Calculated properties

PET-OMat-S (machine-learned potential) predicts that Ba1 O3 W1 [Pm-3m] has a V/N of 14.6 Å³/atom.
LDA predicts that Ni3 Sb2 Sn2 [Cm] has a V/N of 17.4 Å³/atom.
In experiments on K1 Ni2 Se2 (I4/mmm) at ambient pressure, the volume is 20.49 Å³/atom (diffraction). PBE predicts that K1 Ni2 Se2 [I4/mmm] (under 1.5 GPa) has a V/N of 19.8 Å³/atom.
PBE gives Al4 Co3 Ni1 [R3] (under uniaxial strain of -1.5% in the [11-20] direction) a V/N of 12.1 Å³/atom.
Measurements on LiNbO3 (R3c) find a volume of 10.61 Å³/atom (293 K, diffraction). PBE gives ferroelectric LiNbO<sub>3</sub> (Cc input geometry) a V/N of 10.9 Å³/atom.
GFN1-xTB (tight binding) gives GaAl4As5 [Imm2] (-0.5% uniaxial strain along [001]) a V/N of 22.1 Å³/atom.
As measured, Cr1 Mg1 O4 (Cmcm) has a volume of 11.78 Å³/atom (diffraction). PBEsol predicts that Cr1 Mg1 O4 [I4<sub>1</sub>/amd] has a V/N of 11.2 Å³/atom.
PBE gives Si5GeP8 [Pm] (+1.5% biaxial strain in the (010) plane) a V/N of 21.2 Å³/atom.
LDA predicts that Ag1 F2 Li1 [I4<sub>1</sub>/amd] has a V/N of 11.2 Å³/atom.
Experimentally, unstrained Ru (P63/mmc) has a volume of 13.57 Å³/atom (diffraction). PET-MAD-S 1.6 (machine-learned potential) gives Ru (+1.5% (0001) biaxial strain) a V/N of 13.8 Å³/atom.
LDA predicts that Ca1 Mn1 Pb1 [P4/nmm] (remark: not the ground state) has a V/N of 23.9 Å³/atom.
PBEsol predicts that Au2SiCO [Amm2] has a V/N of 13.7 Å³/atom.
MACE-MPA-0 (machine-learned potential) gives ordered Mg<sub>0.5</sub>Zn<sub>0.5</sub>SnSb<sub>2</sub> [I-4] a V/N of 33.8 Å³/atom.
MACE-MPA-0 (machine-learned potential) predicts that ordered Hf<sub>0.8</sub>Ti<sub>0.2</sub>C [Immm] (-1.6% (100) biaxial strain) has a V/N of 11.9 Å³/atom.
vdW-DF-cx predicts that Au1 Cr1 Te2 [P-3m1] has a V/N of 22.9 Å³/atom.
SevenNet-0 (machine-learned potential) predicts that ordered Hf<sub>0.5</sub>Ti<sub>0.5</sub>GeSi [C2] (under uniaxial strain of -0.8% in the [001] direction) has a V/N of 16.0 Å³/atom.